DFT (PBEsol) predicts that zirconium incorporated on the zinc sublattice (Zr_{Zn}) in stannite-type Cu2ZnGeTe4 (1 in 4) (remark: doubtful) has a total magnetization of the cell of 0.485 Bohr magnetons and a maximum site-projected spin moment of 0.166 Bohr magnetons.
HSE06 hybrid DFT gives the (100) face of barium chromium oxide (BaCrO4) in Pnma, #62 (4.5 Å film) a calculated Eg^dir of 4.645 eV. When bulk BaCrO4 (Pnma) is measured, the band gap is 2.63 eV (powder, UV-visible diffuse reflectance).
HISS predicts that the (110) face of IrNi3 intermetallic in P4/mmm, #123 (9.2 Å film) (remark: doubtful: it includes the strain energy of another functional's geometry) has a surface energy σ of 1.00 J/m^2.
r2SCAN meta-GGA gives the (001) face of YIrGa intermetallic in Pnma, #62 (15.4 Å film) a WF of 2.92 eV.
DFT (PBEsol) predicts that a neutral Cu vacancy (site 1 of 3) in Cu2InAlO4 in C2/m (32-atom cell) has a total magnetization of the cell of 1 Bohr magnetons and a maximum site-projected spin moment of 0.137 Bohr magnetons.
revTPSS gives As substituting for Mo in ZrMo2O8 in P-3m1 (25% As) a total magnetization of the cell of 1 Bohr magnetons and a maximum site-projected spin moment of 0.473 Bohr magnetons.
r2SCAN meta-GGA predicts that the (010) surface of TaNbN in P21/m (6.2 Å film) has a mean nearest-neighbour distance of 2.084 Å, a film thickness t from the outermost nuclear positions of 4.563 Å and a minimum interatomic distance of 2.029 Å.
HSE06 hybrid DFT predicts that a (101)-oriented slab of manganese nitride (Mn3N2) (about 11 Å thick) (remark: not the ground state) has a density of states within about 0.2 eV of the Fermi energy of 0.262 states/eV per atom, a degree of spin polarisation around EF of -10.48 % and a maximum site-projected spin moment of 2.991 Bohr magnetons.
r2SCAN meta-GGA predicts that the (11-20) face of CaYPt4Sn2 intermetallic in P-6m2, #187 (6.8 Å film) has a surface energy σ of 1.17 J/m^2.
DFT (PBEsol) predicts that RuRh4Al5 intermetallic in P4/mmm, #123 has a lowest Γ-point phonon frequency excluding acoustic modes (imaginary reported as negative) of 80.89 1/cm.
DFT (PBEsol) predicts that InSn5O3F3Br3 in P1, #1 (far pair) has a cell length a of 8.014 Å, a lattice constant b of 9.013 Å, a unit cell dimension c of 8.949 Å and a shortest In–In distance of 5.321 Å.
WC gives the (10-10) surface of FeAl6Ge2 in P-62m (11.7 Å film) a calculated energy gap of 0.00 eV.
MS1 gives the (11-20) face of scandium tin oxide (ScSnO2) in R-3m, #166 (6.4 Å film) a calculated energy gap of 0.19 eV.
MACE-MPA-0 (machine-learned potential) gives ScNi4Au intermetallic in F-43m, #216 a cell volume per atom of 13.3 Å^3/atom.
r2SCAN meta-GGA gives a (110)-oriented slab of Sr2Sn2Bi intermetallic (about 9 Å thick (on the ordered crystal's own axes), with In for the outermost Sn) a WF of 3.06 eV.
HSE06 hybrid DFT gives a neutral hydrogen interstitial defect (H_{i}) in lanthanum iron aluminum oxide (La2FeAlO6) in R-3, #148 (40-atom cell) (remark: not the ground state) a calculated width of the largest electronic gap close to EF of 1.254 eV, a calculated electronic gap between occupied and empty levels of 0.556 eV, a total magnetization of the cell of 19 Bohr magnetons and a maximum site-projected spin moment of 4.152 Bohr magnetons.
SCAN0 gives Ir4As4Te3Se in R3, #146 a strong optical absorption onset E_onset at 10 μm⁻¹ of 3.300 eV, a reflectivity R(λ = 589 nm) of 34.31 %, a real part of the complex refractive index at 589 nm of 3.829, a k at 589 nm of 0.000, a real part of the complex refractive index at 193 nm of 2.682 and a k at 193 nm of 3.170.
SevenNet-0 (machine-learned potential) gives BaSb2Ga2O7 in R32, #155 a frequency of the highest optical mode at Γ in the computed cell of 810.6 1/cm.
HSE06 hybrid DFT predicts that CdHgSeTe in P1, #1 has a calculated width of the largest electronic gap close to EF of 0.472 eV and a calculated electronic gap between occupied and empty levels of 0.472 eV.
DFT-LDA gives the (100) face of rubidium chloride (RbCl3) in P-1, #2 (5.5 Å film) (remark: doubtful: it includes the strain energy of another functional's geometry) a surface energy σ of 0.09 J/m^2.
r2SCAN meta-GGA predicts that a neutral antimony monovacancy (V_{Sb}) in zirconium bismuth antimonide (Zr6BiSb) in Pm-3, #200 (32-atom cell, from the pure elements) has a defect formation energy of 4.66 eV.
DFT (PBEsol) gives titanium niobium nitride (Ti7NbN8) in R-3m, #166 an E_f of -1.83 eV per atom.
MS-B86bl predicts that hafnium incorporated on the molybdenum sublattice (Hf_{Mo}) in D019 MoCo3 in P6_3/mmc, #194 (1 in 6) has a density of states within about 0.4 eV of the Fermi energy of 0.682 states/eV per atom, a degree of spin polarisation around EF of 4.14 %, a total magnetization of the cell of 8.109 Bohr magnetons and a maximum site-projected spin moment of 0.611 Bohr magnetons.
DFT (PBEsol) gives the (101) face of powellite (CaMoO4) (14.2 Å film) an electron affinity (EA) of 2.66 eV.